First-principles data

HSE06@PBE run on SnGe2N4 (space group No. 74) finished: calculated smallest direct gap = 1.535 eV
RPBE+D3 run on BiSb3SeTe5 (space group No. 160), +3% uniaxial strain along [1-100] (remark: doubtful: the gap is so narrow that the bands may be crossed or inverted) finished: calculated smallest direct gap = 0.080 eV
HSE06@PBE run on chalcopyrite MgSiN2 (space group I-42d), at 2.5 GPa finished: calculated smallest direct gap = 4.973 eV [expt.: MgSiN2 (Pna21): smallest direct gap 6.35 eV (film, optical transmittance)]
GW (G0W0 from PBEsol) run on AlF3 (space group Pm-3m), -3% biaxial strain in the (001) plane finished: calculated smallest direct gap = 13.45 eV [expt.: unstrained AlF3 (R-3c): band gap 11.0 eV (approximate value)]